DFT results

LiZnP (space group #216) | HSE06@PBE | calculated smallest direct gap: 2.620 eV
TiTaRu2 (space group P4/mmm) | LAK | DOS within ~0.2 eV of EF: 0.633 states/eV per atom | average Fermi velocity: 3.306 10⁵ m/s
zinc-blende CdTe (space group F-43m), +2.25% biaxial strain in the (111) plane, other dimensions held | DFT-LDA | strain energy Es: 9.900 meV/atom | mean biaxial stress (tension positive): 2.168 GPa
zincblende CdSe (space group #216), +1.6% biaxial strain in the (111) plane | GGA-PBEsol | effective mass of electrons: 0.05 m_e; vs measured: CdSe (F-43m): electron mass 0.119 m_e (film, doped, 10.5 nm, 4.2 K, cyclotron resonance)
rhombohedral GeTe, at 3 GPa | GGA-PBE | mean atomic volume: 26.6 Å³ per atom; vs measured: GeTe (Fm-3m) at ambient pressure: volume 26.81 Å³/atom (diffraction)
HfSiC2 (space group #156), -0.8% biaxial strain in the (0001) plane | GGA-PBEsol | elastic stiffness coefficient c33: 254.7 GPa | elastic stiffness coefficient c44: 36.27 GPa | strain energy Es: 1.389 meV/atom | mean biaxial stress (tension positive): -1.975 GPa | isotropic Poisson ratio (VRH): 0.349 | polycrystalline P-wave velocity: 5.868 km s⁻¹
Sn4SbAs3 (space group #221) | AM05 (remark: doubtful) | DOS within ~0.4 eV of EF: 0.368 states/eV per atom
SrSnGe (space group #187) | GGA-PBEsol | elastic stiffness coefficient c44: 21.70 GPa | Drude plasma energy ħω_p averaged over directions: 4.987 eV | in-plane Drude plasma frequency: 5.535 eV | c-axis unscreened plasma energy: 3.655 eV | orientation-averaged ρλ product: 16.78 10⁻¹⁶ Ω m² | ab-plane ρ × λ: 14.10 10⁻¹⁶ Ω m²